According to HSE06, the (101) surface of PdZnIn4 [P4/mmm] (3.7 Å film) (remark: doubtful) has a work function of 4.08 eV.

According to PBEsol, a neutral Te-on-Si antisite (TeSi) (4-fold site) in a sheet of silicon telluride (supercell size: 30 atoms) has an electronic DOS in a window of about ±0.4 eV centered on the Fermi energy of 0.308 states/eV per atom.

According to r2SCAN, Ca3Mg2AgTl6Al3 [F222] has an electronic DOS in a window of about ±0.4 eV centered on the Fermi energy of 0.269 states/eV per atom.

According to r2SCAN, TiIr3 [P6_3/mmc] has a unit-cell parameter a of 5.486 Å and a unit-cell parameter c of 4.398 Å.

According to PET-OMat-S+D3(BJ) (machine-learned potential), an Ag substitutional on Hg (AgHg) (site 5 of 5) in Hg5SeTe4 [Cm] (sublattice concentration 1/15) has an energy of substitution of 0.37 eV.

According to LDA+U, the (100) surface of UCuPO [P4/nmm] (d_slab = 7.4 Å) has a work function of 3.84 eV.

At the r2SCAN level, Li2AgAsS4 [I-42m] shows a hole effective mass (harmonic mean over directions) of 1.288 mₑ, a shear modulus (VRH average) of 14.56 GPa, a Hill-averaged Young's modulus of 38.91 GPa, an elastic modulus C11 of 57.29 GPa, an elastic modulus C12 of 37.26 GPa and an elastic modulus C13 of 32.88 GPa.

At the r2SCAN level, a neutral P-on-As antisite (PAs) (site 2 of 3) in In4Al2P3As3 [R3] (supercell size: 24 atoms) shows an average outward relaxation of the first-neighbor shell around the defect of -0.061 Å and a displacement d_max of the most displaced host atom of 0.065 Å.

At the MS-B86bl level, ZrAl8B18 [C2/c] (middle impurity pair) (remark: doubtful: it includes the strain energy of another functional's geometry) shows an energy of the pair relative to the two isolated defects of 0.288 eV.

According to r2SCAN, AgIn2Sn2 [I4mm] (remark: without LO-TO splitting) has a top zone-centre optical mode of 105 cm⁻¹.

At the LDA level, a Pb substitutional on vanadium (Pb(V)) in VCl2I [Amm2] (sublattice concentration 1/8) shows an electronic DOS in a window of about ±0.4 eV centered on the Fermi energy of 0.620 states/eV per atom, a spin polarization near EF of 88.96 %, a total magnetic moment per cell of 12.97 μB and a largest local spin magnetic moment μ_spin of 1.962 μB.

At the AM05 level, a (010) film of Sr3Al2Ge2 (about 7 Å thick, with In for the outermost Al) shows a work function of 2.25 eV.

According to PET-MAD-S 1.6 (machine-learned potential), the (100) surface of Sr2Ag2In [C2/c] (d_slab = 5.1 Å) has a surface energy γ of 0.60 J/m².

At the PBEsol level, a Cu substitutional on Ir (CuIr) in Mg5IrPd4 [P4/mmm] (sublattice concentration 1/4) shows an electronic DOS in a window of about ±0.4 eV centered on the Fermi energy of 0.297 states/eV per atom.

According to HSE06, a neutral Te vacancy in CuHg2GaTe4 [I-4] (32-atom cell, from the pure elements) (remark: doubtful: it includes the strain energy of another functional's geometry) has a defect formation enthalpy ΔHf of 1.99 eV.

According to r2SCAN+rVV10, a Ge substitutional on Sb (GeSb) in Sn2Sb2Te5 [P-3m1] (sublattice concentration 1/8) (remark: doubtful) has an energy of substitution of 0.10 eV.

In the lab, bulk Fe (Im-3m) shows a band gap of 0 eV (a metal, no gap). According to PBEsol, the (001) surface of A15 iron (d_slab = 11.6 Å) has a calculated band gap of 0.00 eV.

At the PET-OMat-S (machine-learned potential) level, the (0001) surface of Ca2Pd6Si [R-3m] (20.2 Å film) (remark: doubtful) shows a surface energy γ of 1.02 J/m².

At the HSE06 level, a Hg substitutional on In (HgIn) (next to 6 Cu and 6 In) in CuIn [C2/m] (sublattice concentration 1/15) shows an energy of substitution of -0.03 eV.

At the PBEsol level, the (010) surface of Zr3Co2Ga4 [C2/m] (d_slab = 8.1 Å) shows a surface energy γ of 2.06 J/m².

According to rVV10, a neutral Se vacancy (VSe) (site 5 of 5) in Hf4TiSe10 [P-3m1] (supercell size: 45 atoms) has an electronic DOS in a window of about ±0.4 eV centered on the Fermi energy of 0.343 states/eV per atom.

At the PBEsol level, TiTaW [P3m1] shows a lowest ω_opt(Γ) (< 0 if imaginary) of 138.9 cm⁻¹.

According to optB88-vdW, La2Pd3AgP4 [P-4m2] has an electronic DOS in a window of about ±0.4 eV centered on the Fermi energy of 0.320 states/eV per atom.

At the HSE06 level, the (110) surface of SrScAgSSe2 [Cmcm] (d_slab = 7.7 Å) shows a calculated minimum direct band gap of 2.720 eV.